mBJ predicts that MgZn2O3 [P-3m1] (biaxial ε∥ = -0.8%, (0001) plane) has a computed direct band gap of 3.453 eV. In the lab, MgZn2O3 (alloy, P63mc) shows a band gap of 3.99 eV (film, optical transmission).
HSE06 hybrid DFT predicts that Ba3Lu2Se6 [I4/mmm] has a computed direct band gap of 2.034 eV and a median energy of optical excitations of 6.227 eV.
mBEEF gives scheelite-type LiLuF4 a computed direct band gap of 8.806 eV. In experiments on it, the band gap is 11.0 eV (scheelite).
B3PW91 predicts that Hg3Pb2S2Te3 [Cm] (on the lattice of Cd2Hg3S2Te3) has a computed direct band gap of 1.194 eV.
r2SCAN+D3(BJ) gives ordered TiSnS2.5Se1.5 [P3m1] (lattice parameters set to Hf2Sn2S5Se3 values) a computed direct band gap of 0.557 eV.
rVV10 gives ordered Ga0.5Al0.5Se0.875S0.125 [P3m1] (pressurized to 1.5 GPa) a computed direct band gap of 0.685 eV.
HSE12 gives Sr2CoVO6 [Fm-3m] a computed direct band gap of 3.155 eV.
M05-2X predicts that ordered BePbS0.5Se1.5 [P3m1] has a computed direct band gap of 3.526 eV.